First-principles data

Crystal, Symmetry, System, Theory, Remark, Result, expt.
BaAg2SnS4, I222, -, r²SCAN, -, calculated density 4.90 g/cc; energy relative to competing phases -44 meV/atom; E_coh per atom 3.79 eV per atom, "density = 4.994 g/cm³ (orthorhombic, directly measured density)"
SrCaSi2N4, I-4, "gap: HSE06, wavelength: 589, thickness: 500", "an independent-particle absorption spectrum (r2SCAN, shifted to HSE06's gap)", -, calculated energy of the absorption threshold above the fundamental gap 0.24 eV; polarization-dependent absorption edge shift 0.08 eV; absorption coefficient at 589 nm 0.00 per μm; photovoltaic efficiency limit for an absorber thickness of 500 nm 0.0 %; real part of the complex refractive index at 589 nm 2.14; birefringence value (Δn) at λ = 589 nm 0.043, -
MoAs2Te2, P3m1, -, HSE, -, magnetic moment per atom 0.00 Bohr magnetons per atom, -
Ge2AsP, Pnma, -, HSE, -, calculated band gap 0.38 eV, -
CsLiPbS2, I-4m2, -, r²SCAN, without LO-TO splitting, highest-frequency Γ mode without LO–TO splitting 226 cm-1, -
KIn4, I4/mmm, -, GGA-PBEsol, -, intrinsic resistivity at 300 K 20.2 μΩ cm, -
AgBiF4, P4/mmm, -, r²SCAN, -, cell volume per atom 15.2 A^3/atom, -
BaCa2Sb2, P-3m1, -, r²SCAN, -, ΔHf -1.30 eV per atom, -
CuGa3P2S2, P-4m2, -, "r2SCAN, of the electrons alone, at long wavelengths", -, birefringence δ 0.035; optical refractive index 2.910, -
K3Lu2Zn5Ge5, P-6m2, -, r²SCAN, -, "current spin polarization (I_maj − I_min)/(I_maj + I_min) 0.0 %; smallest unscreened plasma frequency for any polarisation direction 0.10 eV; maximum plasma frequency over all directions 3.21 eV; ρλ product 52.2 10⁻¹⁶ Ω m²; resistivity–mean free path product along the most favorable axis 34.9 10⁻¹⁶ Ω m²; RMS Fermi velocity vF,rms 6.08 10⁵ m/s", -
BiI2Br, Immm, -, r2SCAN+rVV10, -, cell volume per atom 40.0 A^3/atom, -
M'-LuTaO4, -, -, DD-r2SCANH with spin-orbit coupling, -, calculated band gap 6.64 eV, -
TlBH4, P4/nmm, -, HSE, -, calculated direct band gap 5.09 eV, -
Rb2(NO2)Cl, Cm, -, HSE06+D3, -, ΔHf -1.39 eV per atom, -
tetragonal TlInSe2, I4/mcm, -, "r2SCAN, of the electrons alone, at long wavelengths", -, birefringence δ 0.151; optical refractive index 2.900, "refractive index = 2.99 (at 1150 nm, in the basal plane, Sellmeier fit to earlier ellipsometry data)"
PdPt7, Fm-3m, -, r²SCAN, -, calculated density 20.08 g/cc; energy relative to competing phases -1 meV/atom; E_coh per atom 5.50 eV per atom, -
BiF3, P6_3/mmc, -, r²SCAN, -, effective hole mass mh* along the direction of largest mass 11.79 m0; energy separation to the next band at the valence band maximum 0.02 eV; smallest splitting between the lowest and next conduction bands near the conduction band minimum 0.00 eV; minimum splitting between the top two valence bands near the VBM 0.00 eV; larger of the average electron and hole effective masses 2.15 m0; average effective mass m* of the heavier charge carrier relative to that of the lighter one 1.27, -
LiAs, P2_1/c, -, an optimally tuned hybrid with spin-orbit coupling, -, calculated band gap 1.01 eV, -
rhombohedral InSe, -, -, an optimally tuned hybrid (PBE-based), -, tuned short-range Hartree–Fock exchange fraction 26.9 %; spread of the Wannier function used for tuning 3.04 Å², -
CsSbS2, C2/c, "gap: HSE06, wavelength: 589, thickness: 500", r2SCAN+rVV10 with independent particles and HSE06's gap, -, high-frequency dielectric constant ε∞ in the independent-particle approximation 5.01, -
TlC2O2, C2/m, -, HISS, -, "calculated Eg (HISS) 3.18 eV; calculated smallest vertical gap relative to the band gap Eg, both from HISS 0.07 eV", -
Li2MgCd, F-43m, -, r²SCAN, -, magnetic moment per atom 0.00 Bohr magnetons per atom, -
defect chalcopyrite ZnGa2S4, I-4, "temperature: 300, bands: hse06, carriers: holes, doping: 19", perturbation theory (r2SCAN), -, high-frequency dielectric constant used as input to AMSET 5.5, -
CuZnPS4, I-4, "temperature: 300, carriers: holes, doping: 19", derived from HSE06 and from r2SCAN's bands with HSE06's correction to the gap (with spin-orbit coupling), -, calculated E_gap with SO coupling 3.32 eV, -
Ge2Sb2Te3Se2, P-3m1, -, vdW-DF-cx, -, calculated direct band gap 0.54 eV, -
HoPdPb, P-62m, -, r²SCAN, 4f levels left out, calculated band gap 0.00 eV, -
antifluorite Na2O, -, -, HSE, -, calculated band gap 3.38 eV, -
Y2TcSi2, C2/m, -, r²SCAN, -, ΔHf -0.80 eV per atom, -
RuP8, C2/m, -, r2SCANh, -, calculated band gap 0.28 eV, -
La2Ge2Br, R-3m, -, r2SCAN+rVV10, -, "current spin polarization (I_maj − I_min)/(I_maj + I_min) 0.0 %; RMS Fermi velocity vF,rms 5.74 10⁵ m/s; smallest unscreened plasma frequency for any polarisation direction 1.12 eV; ρλ product 23.8 10⁻¹⁶ Ω m²; resistivity–mean free path product along the most favorable axis 16.6 10⁻¹⁶ Ω m²; ρλ along the worst axis 188.0 10⁻¹⁶ Ω m²", -
Na2Mg3Cl8, R-3m, -, r²SCAN, -, optical permittivity ε_opt 2.54; wavenumber of the softest optical phonon 93 cm-1; max. Gamma-point phonon frequency (incl. LO/TO splitting) 376 cm-1; ν(Na) for oscillation in unison with its own images 152 cm-1, -
Na3MoO4Cl, P4/nmm, -, r²SCAN, without LO-TO splitting, highest-frequency Γ mode without LO–TO splitting 913 cm-1, -